Cu2SeTe in Pmm2, sheet, 3 layers by r2SCAN+rVV10 (remark: doubtful) => vacuum work function 5.40 eV
TiS2 in P-3m1, sheet, 4 layers by PBE+D3(BJ) => vacuum work function 5.83 eV
yttrium diboride (YB$_{2}$), slab model of the (11$\bar{2}$0) surface, ~10 Å thick by DFT-LDA => vacuum work function 2.83 eV
Ta in Im-3m, (110) surface, 18.6 Å film by DFT-LDA => vacuum work function 4.99 eV [expt.: work function 4.8 eV (bcc, (110) face)]